{"compound": "Mo₃S₄Se₄Ta", "system": "Te_S center (site 2 of 4) in a sheet, 1 in 12", "method": "vdW-DF-C09", "remark": "doubtful: it includes the strain energy of another functional's geometry", "substitution energy [eV]": 1.62}
{"compound": "GePRu₂Sr", "space_group": "I4mm", "system": "neutral Geᵢ center, 25-atom cell, from the pure elements", "method": "HSE06", "remark": "doubtful: it includes the strain energy of another functional's geometry", "formation energy [eV]": 3.02}
{"compound": "Sc2Rh6B", "space_group": "Fm-3m", "method": "MS1", "calculated band gap [eV]": 0.00}
{"compound": "ordered Hf₃Te₀.₂₅S₀.₇₅", "space_group": "P1", "method": "r2SCAN", "density of states within about 0.4 eV of the Fermi level [states/eV per atom]": 0.617, "energy of mixing from Hf3Te and Hf3S in the I-4 structure [meV/atom]": 23.44}
{"compound": "Sb₄Sc₅Te", "space_group": "I4/m", "method": "r2SCAN", "formation energy [eV/atom]": -1.19}
{"compound": "AlCoNbRu", "space_group": "P4mm", "system": "neutral V_Al center (site 2 of 3), 48-atom cell", "method": "r2SCAN", "remark": "not the ground state", "mean outward shift of the defect site's first shell of neighbours [Å]": -0.024, "largest shift of a host atom [Å]": 0.103}
{"compound": "ordered SnSi₁.₅Ge₁.₅C", "space_group": "C2", "system": "Fe_Sn center, 1 in 6", "method": "LDA", "net spin moment of the cell [μB]": 1.939, "largest spin moment on one atom [μB]": 1.885}
{"compound": "In₃La₃NiPt₂", "space_group": "P-62m", "system": "(10-10) slab, 6.6 Å film", "method": "r2SCAN+rVV10", "surface energy [J/m2]": 1.36}
{"compound": "cubic CaO₃Si perovskite", "space_group": "Pm-3m", "system": "Ir_Ca center, 1 in 7", "method": "r2SCAN", "lattice constant a [Å]": 3.579, "mean distance from the doped site to its 12 nearest neighbours [Å]": 2.550, "change in volume per atom [%]": 0.341}
{"compound": "Li₃S₃Sb", "space_group": "R-3", "system": "Mg_Sb center, 1 in 4", "method": "r2SCAN", "lattice constant a [Å]": 6.981, "lattice constant c [Å]": 19.53, "mean distance from the doped site to its 3 nearest neighbours [Å]": 2.651, "change in volume per atom [%]": -6.064}
{"compound": "Mn2Te3", "space_group": "P63/mcm", "system": "(10-11) surface, 4.0 Å film", "method": "LDA", "density of states within about 0.2 eV of the Fermi level [states/eV per atom]": 0.630, "spin polarisation near the Fermi level [%]": 14.92, "largest spin moment on one atom [μB]": 3.123}
{"compound": "BaMgGa3", "space_group": "I-4m2", "system": "(100) surface, 11.3 Å film", "method": "PBEsol", "density of states within about 0.2 eV of the Fermi level [states/eV per atom]": 0.465}
{"compound": "eulytite (Bi₄O₁₂Si₃)", "system": "H_O center, 1 in 24", "method": "r2SCAN+D4", "calculated widest gap near the Fermi level [eV]": 2.661, "calculated gap between filled and empty levels [eV]": 1.130, "experiment": "undoped Bi4O12Si3 (I-43d): optical gap 4.35 eV (single crystal, transmission cut-off wavelength)"}
{"compound": "CoGa₂", "space_group": "P2₁/m", "system": "Al_Ga center (11-fold site), 1 in 24", "method": "r2SCAN", "lattice constant a [Å]": 3.722, "lattice constant b [Å]": 10.34, "lattice constant c [Å]": 6.550, "mean distance from the doped site to its 11 nearest neighbours [Å]": 2.671, "change in volume per atom [%]": -0.088}
{"compound": "CsMo₂O₈Sc", "space_group": "P-3m1", "system": "Ta_Mo center, 1 in 6", "method": "r2SCAN", "net spin moment of the cell [μB]": 1, "largest spin moment on one atom [μB]": 0.476}
{"compound": "C₂V₃", "space_group": "R-3c", "method": "PBEsol", "elastic constant C33 [GPa]": 458.9, "elastic constant C44 [GPa]": 165.0, "Poisson's ratio (Hill average)": 0.287, "longitudinal speed of sound in a polycrystal [km/s]": 8.858, "transverse speed of sound in a polycrystal [km/s]": 4.840, "elastic Debye temperature [K]": 746.3}